Benchmark for SrTa4O11 (P6322)

Lattice constant c
- calculated, DFT-r2SCAN: 12.36 Å
- calculated, DFT-HSE06: 12.33 Å
- calculated, DFT-PBEsol: 12.36 Å
- experiment: 12.332 Å (295 K, diffraction)

Lattice constant a
- calculated, DFT-HSE06: 6.254 Å
- calculated, DFT-r2SCAN: 6.263 Å
- calculated, DFT-PBEsol: 6.241 Å
- experiment: 6.254 Å (295 K, diffraction)

Volume
- calculated, DFT-PBEsol: 13.04 Å³/atom
- calculated, DFT-r2SCAN: 13.12 Å³/atom
- calculated, PET-OMat-S (machine-learned potential): 13.46 Å³/atom
- calculated, MACE-MPA-0 (machine-learned potential): 13.46 Å³/atom
- calculated, r2SCAN+rVV10: 13.02 Å³/atom
- calculated, DFT-HSE06: 13.05 Å³/atom
- experiment: 13.05 Å³/atom (295 K, diffraction)